First-principles data

## InCuP2O6 (C2)
MACE-MPA-0+D3(BJ) (machine-learned potential) results
atomic volume: 13.2 Å3/atom

## Ge2SbAuTe5 (P3m1), -1% biaxial strain in the (0001) plane
PBE results
atomic volume: 27.9 Å3/atom

## α-sodium hydroxide, +4.5% biaxial strain in the (001) plane
PBEsol results
atomic volume: 11.2 Å3/atom
expt.: unstrained NaOH (P21/m): volume 10.98 Å³/atom (diffraction)

## KLaHf2O6 (P4/mmm), at 3 GPa
PBEsol+D3(BJ)-ATM results
atomic volume: 13.3 Å3/atom